ZrSi2N4 (#11); PET-OMAD-S (machine-learned potential); ΔHf -1.2 eV per atom
PtPdSi2 (P21/m), -2% biaxial strain in the (010) plane; PET-OMat-S (machine-learned potential); cell volume per atom 15 Å³ per atom
pretulite (ScPO4), -1.5% strain applied along the [110] axis; DFT (PBEsol); static εr 11
LuTlPI (#160); PBE+D3 (remark: doubtful: it includes the strain energy of another functional's geometry); ΔHf -1.1 eV per atom
TiSnSe2Te2, sheet; DFT (PBE); electronic density of states near the Fermi level (within about 0.2 eV) 0.329 states/eV per atom
HfS2, sheet; r2SCAN meta-GGA; CBM depth below vacuum 5.0 eV
FeCoPtNi (#25), -0.8% strain applied along the [010] axis; DFT (PBEsol); electronic density of states near the Fermi level (within about 0.2 eV) 1.024 states/eV per atom; mean Fermi speed 2.780 10⁵ m/s; spin polarization around the Fermi energy -59.79 %; highest spin magnetic moment among all atomic sites 2.746 Bohr magnetons; strain energy Es 0.306 meV atom⁻¹; σ (uniaxial, tension positive) -0.903 GPa
CuCd4As3 (#187); DFT (PBEsol); volumetric mass density 7.206 g/cc; average nearest-neighbor distance ⟨dNN⟩ 2.727 Å; unit-cell parameter a 4.706 Å; c-axis length 8.866 Å; mean first-shell distance ⟨R⟩ for the Cd site 2.904 Å
Zr2SSe3 (P-3m1); PBE+D3(BJ) (remark: doubtful); c-axis length 23.84 Å
HfTiN (#65), -1.5% strain applied along the [100] axis; DFT (PBEsol); cell volume per atom 13 Å³ per atom
RuCo5 (P2/m), -1% uniaxial strain along [010]; DFT (PBE); cell volume per atom 11 Å³ per atom
CaSn2Sb2 (#139), at 4 GPa; PET-OMat-S (machine-learned potential); cell volume per atom 28 Å³ per atom
AgNbO3 (R3c); DFT (PBEsol); static εr 63; vs observed: AgNbO3 (Pbcm): static permittivity 120 (powder, dielectric measurement at 1 MHz)
rock-salt RbH (Fm-3m); DFT (PBEsol); shear modulus (VRH average) 9.12 GPa; E_Hill 22.00 GPa; stiffness matrix element C11 28.19 GPa; stiffness matrix element C12 4.58 GPa; stiffness matrix element C44 7.67 GPa
anti-ThCr2Si2-type Gd2BiO2; MACE-MPA-0 (machine-learned potential); ΔHf -2.7 eV per atom
TlAlSSe (#160); SevenNet-l3i5 (machine-learned potential); stiffness matrix element C44 17.33 GPa; VRH Poisson's ratio 0.304; vL (polycrystal) 3.446 km s⁻¹; shear sound speed (polycrystalline) 1.827 km s⁻¹; Debye temperature (elastic) 214.3 K
Te (#221), starting from the Pmma phase; PBE+D3(BJ); cell volume per atom 31 Å³ per atom; vs observed: Te (P3121): volume 33.94 Å³/atom (diffraction)
In2Ga2As3Sb (#6); MS2; calculated energy gap 0.0 eV
MgZn3O4 (P3m1), +1% biaxial strain in the (0001) plane; HSE06@PBE; calculated min. direct gap 2.868 eV; vs observed: Mg0.25Zn0.75O (alloy, wurtzite, P63mc): band gap 3.8 eV (film, 300 K, optical absorption)
Mn3Co3Ga2 (#166), ε_biax = +1.2% in the (0001) plane; DFT (PBE) (remark: doubtful); unit-cell parameter a 4.129 Å; c-axis length 20.23 Å; volumetric mass density 8.024 g/cc; average nearest-neighbor distance ⟨dNN⟩ 2.490 Å; d_min(Co–first shell) 2.456 Å; maximum first-shell Co–neighbour separation r_max 2.536 Å
LiBeP (#129), ε_biax = +1% in the (001) plane; DFT (PBE); static εr 16
TaNb4C5 (#12), +1.5% strain applied along the [010] axis; DFT (PBEsol); maximum first-shell C–neighbour separation r_max 2.241 Å; mean transverse normal strain -0.369 %
fluorite-type Al2Au; DFT (PBEsol); K0 115 GPa
LiAgGeO3 (Pmm2); DFT (PBE); volumetric mass density 4.647 g/cc; average nearest-neighbor distance ⟨dNN⟩ 1.870 Å; unit-cell parameter a 3.083 Å; unit-cell edge length b 10.68 Å; c-axis length 5.110 Å; mean bond length between the Ge site and its 3 nearest neighbours 1.784 Å
Sr2TiSnO6 (#87), +0.8% strain applied along the [100] axis; DFT (PBEsol); strain energy Es 0.554 meV atom⁻¹; σ (uniaxial, tension positive) 1.787 GPa
AgGaSeTe (#160); r2SCAN+D3(BJ); cell volume per atom 25 Å³ per atom
LuScSi2Se7 (C2), at 8 GPa; TPSS; hole eff. mass (directional harmonic avg.) 0.334 m₀
As2Te3, 2D sheet; r2SCAN meta-GGA; CBM depth below vacuum 4.2 eV
Na2HgSiO4 (C2221); r2SCAN meta-GGA; average electron effective mass 0.49 m₀
GaAl4As5 (#82); PET-OMAD-S+D3(BJ) (machine-learned potential); cell volume per atom 22 Å³ per atom
P2WO8 (#58); PET-OMat-S (machine-learned potential) (remark: without LO-TO splitting); maximum zone-center phonon frequency (no LO-TO splitting) 1273 cm-1
Al4P3As (Cm), -1.2% uniaxial strain along [010]; r2SCAN meta-GGA; unit-cell parameter a 12.96 Å; unit-cell edge length b 3.858 Å; c-axis length 6.789 Å; volumetric mass density 2.736 g/cc; average nearest-neighbor distance ⟨dNN⟩ 2.374 Å; d_min(As–first shell) 2.420 Å